compound & symmetry & system & functional & remark & result & measured \\
\hline
TiTaMo2 & F-43m & - & DFT-PBEsol & - & lowest optical phonon at the zone centre (negative if imaginary) 166.5 cm⁻¹; electron-phonon coupling constant λ 0.589; electrons' mean free path at 300 K 4.901 nm & - \\
10H-zinc(II) sulfide & - & biaxially strained by -2.4% in the (0001) plane & DFT-r2SCAN & - & static dielectric constant 8.2 & unstrained ZnS (F-43m): static permittivity = 8.9 (300 K, oscillator fit to infrared reflectivity) \\
orthorhombic Zn4Se3Te & Pmm2 & - & rVV10 & - & formation energy -0.43 eV per atom & - \\
LiAg3 & Pm-3m & - & rev-vdW-DF2 & - & volume 16.8 Å³ per atom & - \\
tetragonal Cs2GeCl5I & I4mm & biaxially strained by +1.5% in the (110) plane & BEEF-vdW & - & volume 36.6 Å³ per atom & - \\
HfNb2AlC4 & Pmmm & - & DFT-PBEsol & - & calculated band gap 0.00 eV & - \\
orthorhombic LaYCu2 & Amm2 & - & DFT-r2SCAN & - & density of states within about 0.2 eV of the Fermi level 0.839 states/eV per atom; mean Fermi velocity 2.897 10⁵ m/s; Drude plasma energy (mean over directions) 3.262 eV; resistivity times mean free path, ρλ (mean over directions) 17.87 10⁻¹⁶ Ω m² & - \\
YScSb & P4/nmm & - & DFT-PBEsol & - & volume 24.7 Å³ per atom & - \\
tetragonal NaLi3Se2 & P-4m2 & - & DFT (LDA) & - & lowest optical phonon at the zone centre (negative if imaginary) 96.36 cm⁻¹ & - \\
rhombohedral Ca2Mg3Pd & R-3m & - & r²SCAN+SOC & doubtful: it includes the strain energy of another functional's geometry & formation energy -0.29 eV per atom & - \\
B3AlSb3As & Amm2 & at 1.5 GPa & OFR2 & - & volume 19.2 Å³ per atom & - \\
monoclinic CdMg3S2Te2 & Pm & biaxially strained by -1.5% in the (001) plane & DFT-PBEsol & - & lowest optical phonon at the zone centre (negative if imaginary) 36.60 cm⁻¹ & - \\